Calculated properties

Compound; Space group; Functional; Mean atomic volume [Å3/atom]; experiment
HMgOF; Pmn21; r2SCAN-L; 8.6; HMgOF (Pnma): volume 9.10 Å³/atom (diffraction)
La6AsS5; C2/m; PET-OMat-S (machine-learned potential); 26.1; -
TiRuIr2O8; Imm2; MS-PBEl; 10.8; -
Ta8Ni; I4/mmm; r2SCAN; 17.2; -
Ag4Zn4Al3GaTe12; P1; r2SCAN; 30.0; -
Ag5Te2Se; C2/c; r2SCAN; 26.2; -
Zr2Ni3Ir; R-3m; mBEEF; 14.2; -
inverse perovskite Sc3InN; -; PBEsol; 17.3; volume 17.60 Å³/atom (diffraction)